Calculated properties

Crystal & Symmetry & System & Functional & Result & experimental value \\
\hline
SrCa2CdS4 & Cmmm & - & r2SCAN & computed bandgap energy 2.98 eV & - \\
Sr8Sb5Br & I-4 & - & r²SCAN+rVV10 & formation energy per atom -1.42 eV/atom & - \\
AgZnSiO2(BO3) & I-4 & - & r2SCAN & total magnetic moment per atom 0.00 μ_B/atom & - \\
scheelite-type yttrium vanadate & - & - & r²SCAN+U & bulk modulus 155 GPa & bulk modulus 138 GPa (powder, high-pressure XRD) \\
CsAlSi4Te10 & I-4 & - & HSE06 & computed min. direct gap 2.39 eV; computed energy gap including spin-orbit interaction 2.34 eV & - \\
3R-molybdenum(IV) sulfide & - & - & r²SCAN+rVV10 & density ρ 4.91 g/cm³; decomposition energy (negative if stable) -258 meV per atom; cohesive energy 5.04 eV/atom & density 5.0098 g/cm³ (3R, single crystal); MoS2 (P63/mmc): cohesive energy 5.18 eV per atom \\
YCo2Ga & Pmma & interstitial H & r2SCAN & H–host binding energy for a single guest atom 0.19 eV; relaxation volume Ω_rel of an interstitial hydrogen atom 3.4 Å³; H-induced change in net cell magnetic moment (one atom added) 1.56 μ_B; net magnetic moment reduction caused by one added H atom -1.56 μ_B & - \\
K2PdTe2 & Immm & - & r²SCAN+rVV10 & formation energy per atom -0.93 eV/atom & - \\
Cu4Mg8Al3SiSe16 & P-42m & - & r²SCANh & cell volume per atom 24.0 Å³ per atom & - \\
Ta7S & P4/nmm & - & r²SCAN+D4 & formation energy per atom -0.27 eV/atom & - \\
Mn6Ge2B & Fm-3m & - & r2SCAN & computed bandgap energy 0.00 eV & - \\
ReAu11Bi6Sb12Te6 & P-3 & - & r2SCAN & density ρ 10.19 g/cm³; decomposition energy (negative if stable) 72 meV per atom; cohesive energy 2.90 eV/atom; total density of states (TDOS) at E_F 0.44 per eV per atom & - \\